DFT results

In experiments on unstrained ZrO2 (monoclinic, P21/c), the smallest direct gap is 5.3 eV (electron energy loss spectroscopy). ωB97X gives ZrO2 [Pca21] (+1.2% shear strain between [001] and [010]) a theoretical smallest direct gap of 10.89 eV. As measured, unstrained ZnTe (zinc blende, F-43m) has a band gap of 2.25 eV. HSE06 gives zinc-blende ZnTe (ε_[110] = +2.4%, uniaxial) a theoretical smallest direct gap of 2.113 eV. r²SCAN predicts that B3NP2 [Imm2] (+2.4% uniaxial strain along [001]) has a theoretical smallest direct gap of 1.413 eV. WC gives In<sub>2</sub>Ga<sub>2</sub>AlAs<sub>5</sub> [I-4m2, tetragonal] (under biaxial strain of +1.6% in the (001) plane) a theoretical smallest direct gap of 0.206 eV. In experiments on Sr2SnO4 (Cmce) at ambient pressure, the optical gap is 4.6 eV (roughly, at an unstated temperature, by optical absorption). r²SCAN gives strontium orthostannate [P2<sub>1</sub>/m, monoclinic] (at 4 GPa) a theoretical smallest direct gap of 3.250 eV. r²SCAN gives K<sub>2</sub>InBiCl<sub>6</sub> [R3, rhombohedral] a theoretical smallest direct gap of 2.680 eV. HSE06 predicts that GeClBr [Pnma] has a theoretical smallest direct gap of 3.645 eV. GW (G₀W₀@r²SCAN) gives Ba<sub>5</sub>SSe<sub>4</sub> [Immm, orthorhombic] (remark: doubtful: differences from other cells or methods may come from unequal k-meshes, smearings or other settings) a theoretical smallest direct gap of 3.247 eV. HSE06 predicts that CdZn3Se3Te [P3m1] (on the lattice of MgZn3Se3Te) has a theoretical smallest direct gap of 1.478 eV. rSCAN predicts that Cu<sub>2</sub>ZnBr<sub>4</sub> [P-42m, tetragonal] (at 3 GPa) has a theoretical smallest direct gap of 1.597 eV. HISS predicts that LaAuS2 [Pmma] has a theoretical smallest direct gap of 1.523 eV, a hole eff. mass (directional harmonic avg.) of 0.463 m_0, a Hill-averaged shear modulus G<sub>H</sub> of 26.46 GPa, a VRH Young's modulus of 68.21 GPa, a Poisson's ratio (Hill) of 0.289 and an isotropic aggregate V<sub>P</sub> of 3.692 km s⁻¹. r²SCANh gives Sr<sub>6</sub>Ca<sub>2</sub>N<sub>4</sub>Se [R3m, rhombohedral] a theoretical smallest direct gap of 0.900 eV. LC-ωPBE+SOC predicts that HfTiN2S [I4mm] (-1% biaxial strain in the (001) plane) has a theoretical smallest direct gap of 6.542 eV, a strain energy of 2.797 meV per atom and a mean in-plane stress σ<sub>∥</sub> (positive = tensile) of -2.519 GPa. CAM-B3LYP gives Cu<sub>4</sub>Hg<sub>2</sub>SiGeS<sub>8</sub> [Pm, monoclinic] a theoretical smallest direct gap of 4.281 eV. HISS gives ScZnRhO<sub>4</sub> [Imma, orthorhombic] a theoretical smallest direct gap of 3.737 eV. GGA-PBEsol gives CsRb<sub>2</sub>Ir<sub>3</sub>S<sub>6</sub> [Cm, monoclinic] (under biaxial strain of +1% in the (001) plane) a theoretical smallest direct gap of 1.364 eV. r²SCAN+D3(BJ) predicts that HfSnS4 [P-3m1] (on the lattice of HfTiS4) has a theoretical smallest direct gap of 1.815 eV. r²SCANh gives GaBNP [P3m1, trigonal] a theoretical smallest direct gap of 1.350 eV. DD-RSH-CAM gives strontium peroxide [C2/c, monoclinic] (at 5 GPa) a theoretical smallest direct gap of 6.639 eV. DSH gives NaIrSe2 [P-3m1] a theoretical smallest direct gap of 2.128 eV. DD-RSH-CAM gives MgZn<sub>5</sub>S<sub>3</sub>Se<sub>3</sub> [P3m1, trigonal] a theoretical smallest direct gap of 3.420 eV. HSE06+D3(BJ) predicts that ZnBiI [Cmcm, orthorhombic] (ε_[001] = +0.8%, uniaxial) has a theoretical smallest direct gap of 0.485 eV. GW (G₀W₀@HSE06) gives Sr<sub>4</sub>HfGe<sub>3</sub>O<sub>12</sub> [P-1, triclinic] a theoretical smallest direct gap of 4.974 eV. HSE06 predicts that K<sub>2</sub>In<sub>2</sub>SiGe<sub>3</sub>O<sub>12</sub> [P1, triclinic] has a theoretical smallest direct gap of 4.667 eV. r²SCAN predicts that Ge<sub>2</sub>STe [Cm, monoclinic] (+1% biaxial strain in (001), no Poisson relaxation) (remark: doubtful: it relaxed to a cell whose proportions differ from the given one's by over 8%) has a theoretical smallest direct gap of 1.030 eV. evGW0@r²SCAN gives barium cyanamide [R-3m, rhombohedral] (+1% biaxial strain in (0001), no Poisson relaxation) a theoretical smallest direct gap of 5.740 eV. M06-SX gives KNbO<sub>2</sub> [R3m, rhombohedral] a theoretical smallest direct gap of 2.694 eV. TPSSh gives C<sub>2</sub>BiO<sub>3</sub> [C2/m, monoclinic] (under biaxial strain of -2.4% in the (100) plane) a theoretical smallest direct gap of 3.433 eV. PBE0 predicts that Sc<sub>2</sub>InAlN<sub>4</sub> [Pm, monoclinic] has a theoretical smallest direct gap of 3.948 eV. r²SCAN+D3(BJ) gives PS<sub>2</sub> [C2, monoclinic] a theoretical smallest direct gap of 2.371 eV. HSE06 predicts that hexagonal magnesium boron nitride (under biaxial strain of +0.5% in the (11-20) plane) has a theoretical smallest direct gap of 2.598 eV, a strain energy of 0.188 meV per atom and a mean in-plane stress σ<sub>∥</sub> (positive = tensile) of 0.981 GPa. HSE06 predicts that LiTiPdTl [F-43m, cubic] (at the lattice parameters of LiTiPdAl) has a theoretical smallest direct gap of 1.598 eV.